With DFT-r2SCAN, we obtain for Ba4Al6O12(O2) (Cmc21, orthorhombic) an average volume per atom of 17.2 Å3/atom.
With r2SCAN+rVV10, we obtain for NaBiSe2 (R-3m, rhombohedral) an average volume per atom of 26.3 Å3/atom.
With DFT (LDA), we obtain for Sr5Mg24Ge18 (Cmmm, orthorhombic) an average volume per atom of 21.9 Å3/atom.
Measurements on K3Nb3O6(BO3)2 (Pmc21) find a volume of 13.17 Å³/atom (diffraction). Calculations on K3Nb3O6(BO3)2 (Pmc21, orthorhombic) with DFT-r2SCAN yield an average volume per atom of 13.3 Å3/atom.
Calculations on ZrAsP (Pmma, orthorhombic) with DFT-r2SCAN yield an average volume per atom of 17.9 Å3/atom.
Calculations on Ga3AsO6 (R3m, rhombohedral) with r2SCAN+rVV10 yield an average volume per atom of 11.9 Å3/atom.
With DFT-r2SCAN, we obtain for YHf2ZrN4 (P63/mmc) an average volume per atom of 12.4 Å3/atom.
Calculations on RaTe (P63/mmc, hexagonal) with r2SCAN+rVV10 yield an average volume per atom of 47.2 Å3/atom.
Calculations on Rb3Sc8S12 (P-3m1) with DFT-r2SCAN yield an average volume per atom of 22.8 Å3/atom.
Calculations on MgAl4GeN6 (Pmn21, orthorhombic) with DFT-r2SCAN yield an average volume per atom of 10.8 Å3/atom.
With r2SCAN+rVV10, we obtain for La4Ni2ThTe8 (I-4) an average volume per atom of 29.9 Å3/atom.
Calculations on HfInB (P-6m2, hexagonal) with DFT-r2SCAN yield an average volume per atom of 16.6 Å3/atom.